As measured, CuSe2 (Pnnm) has a volume of 20.40 Å³/atom (diffraction). pyrite-type CuSe2 was studied in DFT (LDA), where its atomic volume equals 18.2 A^3/atom.